{"compound": "cubic GaNiTa", "space_group": "F-43m, #216", "system": "biaxially strained by -2% in the (001) plane", "method": "GGA-PBEsol", "remark": "without LO-TO splitting", "maximum zone-center phonon frequency (no LO-TO splitting) [cm^-1]": 288}
{"compound": "rhombohedral HgMg2S4Zn", "space_group": "R3m, #160", "method": "r2SCAN meta-GGA", "remark": "without LO-TO splitting", "maximum zone-center phonon frequency (no LO-TO splitting) [cm^-1]": 400}
{"compound": "Sr2AgCuS4", "space_group": "C2/m", "method": "GGA-PBEsol", "remark": "without LO-TO splitting", "maximum zone-center phonon frequency (no LO-TO splitting) [cm^-1]": 328}
{"compound": "orthorhombic Sr2Ta2O7 (strontium pyrotantalate)", "space_group": "Cmcm, #63", "system": "at p = 15 GPa", "method": "r2SCAN meta-GGA", "remark": "without LO-TO splitting", "maximum zone-center phonon frequency (no LO-TO splitting) [cm^-1]": 963}
{"compound": "hexagonal BaHMgP", "space_group": "P63mc, #186", "method": "PBEsol+D3(BJ)+SOC", "remark": "without LO-TO splitting", "maximum zone-center phonon frequency (no LO-TO splitting) [cm^-1]": 1160}
{"compound": "trigonal F2INa3", "space_group": "P-3m1, #164", "method": "r2SCAN meta-GGA", "remark": "without LO-TO splitting", "maximum zone-center phonon frequency (no LO-TO splitting) [cm^-1]": 288}
{"compound": "rock-salt magnesium sulfide", "space_group": "Fm-3m, #225", "method": "r2SCAN meta-GGA", "remark": "without LO-TO splitting", "maximum zone-center phonon frequency (no LO-TO splitting) [cm^-1]": 239, "expt.": "highest zone-centre phonon 240 cm⁻¹ (infrared spectroscopy)"}
{"compound": "trigonal AsGa2InN2", "space_group": "P3m1, #156", "method": "SevenNet-l3i5 (machine-learned potential)", "remark": "without LO-TO splitting", "maximum zone-center phonon frequency (no LO-TO splitting) [cm^-1]": 515}
{"compound": "orthorhombic CdRh2Zn3", "space_group": "Cmmm, #65", "method": "HSE06 hybrid DFT", "remark": "without LO-TO splitting", "maximum zone-center phonon frequency (no LO-TO splitting) [cm^-1]": 217}
{"compound": "tetragonal TiZnZr2", "space_group": "P4/mmm, #123", "method": "HSE06 hybrid DFT", "remark": "without LO-TO splitting", "maximum zone-center phonon frequency (no LO-TO splitting) [cm^-1]": 220}
{"compound": "rock-salt lead selenide", "space_group": "Fm-3m, #225", "system": "[111] axis strained uniaxially by -1.2%", "method": "GGA-PBEsol", "remark": "without LO-TO splitting", "maximum zone-center phonon frequency (no LO-TO splitting) [cm^-1]": 57, "expt.": "unstrained PbSe (Fm-3m): zone-centre TO phonon 44 cm⁻¹ (300 K)"}
{"compound": "Zr5TiSn2", "space_group": "I4/mmm", "system": "+1.5% shear strain between [001] and [110]", "method": "GGA-PBEsol", "remark": "without LO-TO splitting", "maximum zone-center phonon frequency (no LO-TO splitting) [cm^-1]": 212}
{"compound": "tetragonal GeHf3O8", "space_group": "I-42m, #121", "method": "HSE06 hybrid DFT", "remark": "without LO-TO splitting", "maximum zone-center phonon frequency (no LO-TO splitting) [cm^-1]": 781}
{"compound": "Na2AgAsTe4", "space_group": "I-4", "method": "BEEF-vdW", "remark": "without LO-TO splitting", "maximum zone-center phonon frequency (no LO-TO splitting) [cm^-1]": 206}
{"compound": "Heusler ZrNi2In", "space_group": "Fm-3m", "method": "AM05", "remark": "without LO-TO splitting", "maximum zone-center phonon frequency (no LO-TO splitting) [cm^-1]": 205}
{"compound": "cubic CuRuZn2", "space_group": "Fm-3m, #225", "method": "HSE06 hybrid DFT", "remark": "without LO-TO splitting", "maximum zone-center phonon frequency (no LO-TO splitting) [cm^-1]": 222}
{"compound": "rhombohedral CaCl6Na2Sn", "space_group": "R3, #146", "method": "PET-OMAD-S (machine-learned potential)", "remark": "without LO-TO splitting", "maximum zone-center phonon frequency (no LO-TO splitting) [cm^-1]": 228}
{"compound": "cubic InPd3", "space_group": "Pm-3m, #221", "system": "[110] axis strained uniaxially by +1.6%", "method": "WC", "remark": "without LO-TO splitting", "maximum zone-center phonon frequency (no LO-TO splitting) [cm^-1]": 208}
{"compound": "monoclinic Al3Ti2", "space_group": "C2/m, #12", "method": "SevenNet-l3i5 (machine-learned potential)", "remark": "doubtful: it relaxed to a cell whose proportions differ from the given one's by over 8%; without LO-TO splitting", "maximum zone-center phonon frequency (no LO-TO splitting) [cm^-1]": 334}
{"compound": "MgLa2TiO6", "space_group": "R-3", "method": "MACE-MPA-0 (machine-learned potential)", "remark": "without LO-TO splitting", "maximum zone-center phonon frequency (no LO-TO splitting) [cm^-1]": 696, "expt.": "MgLa2TiO6 (P21/c): highest zone-centre phonon 722.2 cm⁻¹ (powder, Raman)"}
{"compound": "cubic Ru2Ti", "space_group": "Fd-3m, #227", "method": "SevenNet-0 (machine-learned potential)", "remark": "without LO-TO splitting", "maximum zone-center phonon frequency (no LO-TO splitting) [cm^-1]": 416}
{"compound": "InAlPSb", "space_group": "P3m1", "method": "GGA-PBEsol", "remark": "without LO-TO splitting", "maximum zone-center phonon frequency (no LO-TO splitting) [cm^-1]": 404}
{"compound": "tetragonal Ge2HfO8Sn", "space_group": "I-4, #82", "method": "r2SCAN meta-GGA", "remark": "without LO-TO splitting", "maximum zone-center phonon frequency (no LO-TO splitting) [cm^-1]": 798}
{"compound": "ScAlN2", "space_group": "P2/m", "method": "GGA-PBEsol", "remark": "without LO-TO splitting", "maximum zone-center phonon frequency (no LO-TO splitting) [cm^-1]": 751}
{"compound": "GaAlP2", "space_group": "P-4m2", "method": "GGA-PBEsol", "remark": "without LO-TO splitting", "maximum zone-center phonon frequency (no LO-TO splitting) [cm^-1]": 434}
{"compound": "MnCuZn6", "space_group": "P4/mmm", "system": "-2% biaxial strain in the (001) plane", "method": "HSE06 hybrid DFT", "remark": "without LO-TO splitting", "maximum zone-center phonon frequency (no LO-TO splitting) [cm^-1]": 210}
{"compound": "La2NiZnSi2", "space_group": "Pmm2", "method": "GGA-PBEsol", "remark": "doubtful: it relaxed to a cell whose proportions differ from the given one's by over 8%; without LO-TO splitting", "maximum zone-center phonon frequency (no LO-TO splitting) [cm^-1]": 326}
{"compound": "Li2O", "space_group": "Fm-3m", "system": "+1.6% uniaxial strain along [110]", "method": "GGA-PBEsol", "remark": "without LO-TO splitting", "maximum zone-center phonon frequency (no LO-TO splitting) [cm^-1]": 539, "expt.": "unstrained Li2O (antifluorite, Fm-3m): highest zone-centre phonon 520 cm⁻¹ (powder, Raman spectroscopy)"}
{"compound": "tetragonal AlIr2SiSr2", "space_group": "P4mm, #99", "system": "-4.5% biaxial strain in (001), no Poisson relaxation", "method": "HSE06 hybrid DFT", "remark": "without LO-TO splitting", "maximum zone-center phonon frequency (no LO-TO splitting) [cm^-1]": 406}
{"compound": "tetragonal CuFr5O2S", "space_group": "P4/mmm, #123", "method": "GGA-PBEsol", "remark": "without LO-TO splitting", "maximum zone-center phonon frequency (no LO-TO splitting) [cm^-1]": 613}
{"compound": "trigonal CsI3Na2", "space_group": "P-3m1, #164", "method": "PBEsol0", "remark": "without LO-TO splitting", "maximum zone-center phonon frequency (no LO-TO splitting) [cm^-1]": 158}
{"compound": "rhombohedral BiSiTe3", "space_group": "R-3, #148", "method": "HSE06+D3(BJ)", "remark": "without LO-TO splitting", "maximum zone-center phonon frequency (no LO-TO splitting) [cm^-1]": 514}